Simulation summary

Ba2TiSnO6 (barium titanium tin oxide) (space group Amm2), F_O center (next to 1 Sn and 1 Ti), 8.33% F
functional: r2SCAN
calculated largest Eg near the Fermi energy: 1.982 eV
calculated HOMO-LUMO energy gap ΔEHL: 0.000 eV

Mo2S3Se (space group Pmm2)
functional: LDA
calculated largest Eg near the Fermi energy: 0.739 eV
calculated HOMO-LUMO energy gap ΔEHL: 0.739 eV
experiment: Mo2S3Se (alloy, P63/mmc): optical gap 1.79 eV (1 layer, photoluminescence)